Q: What does GLLB-SC give for scheelite-type SrMoO4 in I4_1/a?
A: The calculated smallest direct gap is 6.005 eV.

Task: estimate the PBEsol0 result for Zn2SnGeAs4 in I-4.
Answer: calculated smallest direct gap 1.575 eV

Q: What does HSE give for CdZn3Se4 in P-4m2 (ε_biax = -0.75% in the (110) plane)?
A: The calculated smallest direct gap is 2.011 eV, the energy relative to the unstrained cell is 0.609 meV/atom and the mean in-plane stress, positive in tension is -0.536 GPa.
In experiments on CdZn3Se4 (alloy, F-43m), the band gap is 2.46 eV (film, 15 K, photoluminescence).

Q: What does HSE give for In2Al3As3P2 in R3m (ε_biax = +0.5% in the (0001) plane)?
A: The calculated smallest direct gap is 2.149 eV.

Task: estimate the HSE result for Cs3Br2I in P-3m1 (in the Cs3Cl2I lattice).
Answer: calculated smallest direct gap 5.061 eV

Q: What does M05-2X give for RbNaAg2Se2 in P-3m1 (in the KNaAg2Se2 lattice)?
A: The calculated smallest direct gap is 3.599 eV.

Task: estimate the HSE result for Li3AgI4 in I-42m.
Answer: calculated smallest direct gap 4.466 eV

Task: estimate the HSE result for KHI2 in I4/mcm (+3% (001) biaxial strain, out-of-plane dimension fixed).
Answer: calculated smallest direct gap 4.579 eV, energy relative to the unstrained cell 4.965 meV/atom and mean in-plane stress, positive in tension 0.730 GPa

Task: estimate the B3PW91 result for LuCuO2 in R-3m.
Answer: calculated smallest direct gap 4.528 eV

Task: estimate the HISS result for AgCuCdSnSeS3 in P1 (ε_biax = +3% in the (010) plane).
Answer: calculated smallest direct gap 1.560 eV, energy relative to the unstrained cell 10.03 meV/atom and mean in-plane stress, positive in tension 2.257 GPa

Q: What does HSE03 give for RbNbS2 in P-6m2 (in the KNbS2 lattice)?
A: The calculated smallest direct gap is 1.420 eV.

Q: What does r²SCAN0 give for Li4Sn2Se3STe2 in P1?
A: The calculated smallest direct gap is 3.684 eV.